Q: What does PET-MAD-S 1.6 (machine-learned potential) give for rhombohedral ZnTiCl₆ (R3̄)?
A: The G_Hill is 21.48 GPa, the modulus of elasticity (Hill average) is 52.92 GPa, the elastic stiffness constant C11 is 54.49 GPa, the elastic stiffness constant C12 is 12.63 GPa, the elastic stiffness constant C13 is 22.10 GPa and the elastic stiffness constant C33 is 84.01 GPa.

Task: estimate the PET-OMAD-S (machine-learned potential) result for zinc-blende aluminum phosphide (F4̄3m).
Answer: G_Hill 42.97 GPa, modulus of elasticity (Hill average) 109.9 GPa, elastic stiffness constant C11 121.3 GPa, elastic stiffness constant C12 63.66 GPa, elastic stiffness constant C44 56.20 GPa and Poisson's ratio (Voigt–Reuss–Hill average) 0.279

Task: estimate the MACE-MPA-0 (machine-learned potential) result for rhombohedral NbMo₃ (R3̄m).
Answer: G_Hill 101.0 GPa, modulus of elasticity (Hill average) 271.1 GPa, elastic stiffness constant C11 418.5 GPa, elastic stiffness constant C12 211.9 GPa, elastic stiffness constant C13 238.5 GPa and elastic stiffness constant C33 376.4 GPa

Task: estimate the MACE-MPA-0 (machine-learned potential) result for rhombohedral ordered Al₀.₅In₀.₅GaO₃ (R3).
Answer: G_Hill 83.65 GPa, modulus of elasticity (Hill average) 217.9 GPa, elastic stiffness constant C11 335.5 GPa, elastic stiffness constant C12 155.1 GPa, elastic stiffness constant C13 103.8 GPa and elastic stiffness constant C33 275.9 GPa

Q: What does GGA-PBEsol give for cubic germanium selenide?
A: The G_Hill is 49.45 GPa, the modulus of elasticity (Hill average) is 119.0 GPa, the elastic stiffness constant C11 is 187.5 GPa, the elastic stiffness constant C12 is 6.24 GPa, the elastic stiffness constant C44 is 32.16 GPa and the Poisson's ratio (Voigt–Reuss–Hill average) is 0.203.

Task: estimate the PET-MAD-S 1.6 (machine-learned potential) result for monoclinic ordered Hf₀.₁₂₅Ti₀.₈₇₅Si (Pm).
Answer: G_Hill 94.45 GPa, modulus of elasticity (Hill average) 230.7 GPa, Poisson's ratio (Voigt–Reuss–Hill average) 0.221, isotropic aggregate VP 7.214 km s⁻¹, vt (polycrystal) 4.315 km s⁻¹ and elastic Debye temperature θD 575.1 K

Task: estimate the SevenNet-0 (machine-learned potential) result for trigonal La₅YO₉ (P3m1).
Answer: G_Hill 23.86 GPa, modulus of elasticity (Hill average) 66.84 GPa, elastic stiffness constant C11 176.7 GPa, elastic stiffness constant C12 123.3 GPa, elastic stiffness constant C13 78.84 GPa and elastic stiffness constant C33 127.7 GPa

Task: estimate the r²SCAN result for half-Heusler yttrium palladium bismuthide.
Answer: G_Hill 41.51 GPa, modulus of elasticity (Hill average) 107.2 GPa, elastic stiffness constant C11 137.4 GPa, elastic stiffness constant C12 59.92 GPa, elastic stiffness constant C44 43.46 GPa and Poisson's ratio (Voigt–Reuss–Hill average) 0.292

Task: estimate the PET-OMAD-S (machine-learned potential) result for monoclinic Hg₆S₃Se₂Te (Cm).
Answer: G_Hill 12.80 GPa and modulus of elasticity (Hill average) 35.41 GPa

Q: What does r²SCAN give for cubic ordered Sn₀.₁₂₅Ge₀.₈₇₅ (P4̄3m)?
A: The G_Hill is 47.75 GPa, the modulus of elasticity (Hill average) is 115.2 GPa, the elastic stiffness constant C11 is 112.6 GPa, the elastic stiffness constant C12 is 41.61 GPa, the elastic stiffness constant C44 is 58.26 GPa and the Poisson's ratio (Voigt–Reuss–Hill average) is 0.206.

In experiments on TiO2 (phase not stated), the shear modulus is 112 GPa and the Young's modulus is 293 GPa.
Q: What does GGA-PBE give for titanium dioxide(B)?
A: The G_Hill is 60.92 GPa and the modulus of elasticity (Hill average) is 164.2 GPa.

Task: estimate the PET-OMat-S (machine-learned potential) result for trigonal K₄PtPdC₄ (P3̄m1).
Answer: G_Hill 16.45 GPa, modulus of elasticity (Hill average) 42.91 GPa, elastic stiffness constant C11 38.14 GPa, elastic stiffness constant C12 16.33 GPa, elastic stiffness constant C13 9.63 GPa and elastic stiffness constant C33 276.4 GPa

Task: estimate the SevenNet-0 (machine-learned potential) result for trigonal Zn₅HgSe₆ (P3m1).
Answer: G_Hill 18.72 GPa, modulus of elasticity (Hill average) 50.32 GPa, elastic stiffness constant C11 82.77 GPa, elastic stiffness constant C12 40.35 GPa, elastic stiffness constant C13 35.34 GPa and elastic stiffness constant C33 96.88 GPa

Q: What does MACE-MPA-0 (machine-learned potential) give for Si4CSn3 (Pm)?
A: The G_Hill is 26.17 GPa, the modulus of elasticity (Hill average) is 70.12 GPa, the Poisson's ratio (Voigt–Reuss–Hill average) is 0.340, the empirical Vickers hardness estimate is 3.952 GPa, the isotropic aggregate VP is 4.912 km s⁻¹ and the vt (polycrystal) is 2.421 km s⁻¹.

As measured, unstrained BaTiO3 (P4mm) has a shear modulus of 38 GPa (ceramic, 298 K, about 99% dense, ultrasonic). As measured, unstrained BaTiO3 (cubic, Pm-3m) has a Young's modulus of 120 GPa (ceramic, above Tc), a C11 of 214 GPa, a C12 of 140 GPa and a C44 of 108 GPa (single crystal, paraelectric phase).
Task: estimate the BLYP result for BaTiO3 (Pm-3m) (on the lattice of BaTaO3).
Answer: G_Hill 77.15 GPa, modulus of elasticity (Hill average) 186.5 GPa, elastic stiffness constant C11 177.7 GPa, elastic stiffness constant C12 71.31 GPa and elastic stiffness constant C44 98.96 GPa

Q: What does PET-OMAD-S (machine-learned potential) give for trigonal Al₆PN₅ (P31m)?
A: The G_Hill is 92.21 GPa, the modulus of elasticity (Hill average) is 233.6 GPa, the elastic stiffness constant C11 is 300.3 GPa, the elastic stiffness constant C12 is 120.7 GPa, the elastic stiffness constant C13 is 89.23 GPa and the elastic stiffness constant C33 is 303.7 GPa.

In the lab, GaAs (F-43m) shows a Young's modulus of 124 GPa. In the lab, GaAs (phase not stated) shows a shear modulus of 46.6 GPa (isotropic average).
Q: What does GGA-PBEsol give for wurtzite gallium arsenide?
A: The G_Hill is 41.72 GPa, the modulus of elasticity (Hill average) is 104.2 GPa, the elastic stiffness constant C11 is 129.8 GPa, the elastic stiffness constant C12 is 46.39 GPa and the elastic stiffness constant C13 is 29.26 GPa.

Q: What does MACE-MPA-0 (machine-learned potential) give for orthorhombic TaCrN₂ (Imm2)?
A: The G_Hill is 128.7 GPa, the modulus of elasticity (Hill average) is 332.7 GPa, the Poisson's ratio (Voigt–Reuss–Hill average) is 0.293, the isotropic aggregate VP is 6.280 km s⁻¹, the vt (polycrystal) is 3.401 km s⁻¹ and the elastic Debye temperature θD is 529.1 K.

Task: estimate the MACE-MPA-0 (machine-learned potential) result for tetragonal strontium aluminum niobate (P4/mmm).
Answer: G_Hill 97.30 GPa, modulus of elasticity (Hill average) 242.3 GPa, Poisson's ratio (Voigt–Reuss–Hill average) 0.245, isotropic aggregate VP 7.453 km s⁻¹, vt (polycrystal) 4.332 km s⁻¹ and elastic Debye temperature θD 616.1 K

Task: estimate the PBEsol+U result for orthorhombic ordered Sn₀.₅Ge₀.₅O₂ (Cmmm).
Answer: G_Hill 105.0 GPa and modulus of elasticity (Hill average) 271.4 GPa

As measured, Pd (Fm-3m) has a shear modulus of 46 GPa, a Young's modulus of 117 GPa (cold worked), a C11 of 222.13 GPa (single crystal, 293 K, ultrasonic), a C12 of 176 GPa (single crystal, 300 K) and a C44 of 71.73 GPa (single crystal, 300 K).
Q: What does MACE-MPA-0 (machine-learned potential) give for Pd (Fm-3m)?
A: The G_Hill is 46.29 GPa, the modulus of elasticity (Hill average) is 125.1 GPa, the elastic stiffness constant C11 is 170.7 GPa, the elastic stiffness constant C12 is 125.5 GPa and the elastic stiffness constant C44 is 74.49 GPa.

Q: What does PET-OMat-S (machine-learned potential) give for K2ZrWO6 (P4/mmm)?
A: The G_Hill is 94.97 GPa, the modulus of elasticity (Hill average) is 234.0 GPa, the elastic stiffness constant C11 is 363.1 GPa, the elastic stiffness constant C12 is 65.99 GPa, the elastic stiffness constant C13 is 58.17 GPa and the elastic stiffness constant C33 is 242.7 GPa.

Q: What does PET-OMat-S (machine-learned potential) give for tetragonal MnFeNi₂ (I4̄m2)?
A: The G_Hill is 92.60 GPa, the modulus of elasticity (Hill average) is 175.0 GPa, the elastic stiffness constant C11 is 147.9 GPa, the elastic stiffness constant C12 is 49.96 GPa, the elastic stiffness constant C13 is 5.07 GPa and the elastic stiffness constant C33 is 87.97 GPa.

Q: What does PBE+D3(BJ) give for hexagonal indium monosulfide (P6₃/mmc)?
A: The G_Hill is 16.24 GPa, the modulus of elasticity (Hill average) is 41.25 GPa, the elastic stiffness constant C11 is 74.12 GPa, the elastic stiffness constant C12 is 24.72 GPa and the elastic stiffness constant C13 is 13.31 GPa.

Task: estimate the MACE-MPA-0 (machine-learned potential) result for CdHgZnS3 (P3m1).
Answer: G_Hill 18.17 GPa, modulus of elasticity (Hill average) 48.99 GPa, elastic stiffness constant C11 82.35 GPa, elastic stiffness constant C12 40.13 GPa, elastic stiffness constant C13 35.25 GPa and elastic stiffness constant C33 99.37 GPa

Q: What does PET-MAD-S 1.6 (machine-learned potential) give for monoclinic GaSi₁₁ (Cm)?
A: The G_Hill is 46.55 GPa, the modulus of elasticity (Hill average) is 118.8 GPa, the Poisson's ratio (Voigt–Reuss–Hill average) is 0.276, the isotropic aggregate VP is 6.675 km s⁻¹, the vt (polycrystal) is 3.714 km s⁻¹ and the elastic Debye temperature θD is 493.6 K.

Q: What does SevenNet-l3i5 (machine-learned potential) give for orthorhombic HfZr₂TaMo₂ (Imm2)?
A: The G_Hill is 37.00 GPa and the modulus of elasticity (Hill average) is 103.3 GPa.

Q: What does GGA-PBE give for V6PtSi (Pm-3) (remark: doubtful)?
A: The G_Hill is 91.32 GPa, the modulus of elasticity (Hill average) is 239.3 GPa, the elastic stiffness constant C11 is 350.4 GPa, the elastic stiffness constant C12 is 140.5 GPa, the elastic stiffness constant C44 is 83.22 GPa and the Poisson's ratio (Voigt–Reuss–Hill average) is 0.310.

Task: estimate the PET-OMAD-S (machine-learned potential) result for NbSiC2 (P3m1) (P3m1 order with 38% unlike pairs).
Answer: G_Hill 68.15 GPa, modulus of elasticity (Hill average) 183.1 GPa, elastic stiffness constant C11 318.5 GPa, elastic stiffness constant C12 106.2 GPa, elastic stiffness constant C13 137.9 GPa and elastic stiffness constant C33 356.7 GPa

Q: What does PET-OMat-S (machine-learned potential) give for tetragonal Cu₆PtGa (P4/mmm)?
A: The G_Hill is 43.34 GPa, the modulus of elasticity (Hill average) is 118.4 GPa, the elastic stiffness constant C11 is 185.2 GPa, the elastic stiffness constant C12 is 119.9 GPa, the elastic stiffness constant C13 is 135.2 GPa and the elastic stiffness constant C33 is 170.1 GPa.

Q: What does SevenNet-l3i5 (machine-learned potential) give for monoclinic Sc₅InN₆ (C2/m)?
A: The G_Hill is 117.6 GPa and the modulus of elasticity (Hill average) is 292.3 GPa.

Task: estimate the MACE-MPA-0 (machine-learned potential) result for rhombohedral LiPt₂CuO₆ (R32).
Answer: G_Hill 47.68 GPa, modulus of elasticity (Hill average) 130.0 GPa, elastic stiffness constant C11 261.0 GPa, elastic stiffness constant C12 167.6 GPa, elastic stiffness constant C13 122.8 GPa and elastic stiffness constant C33 162.5 GPa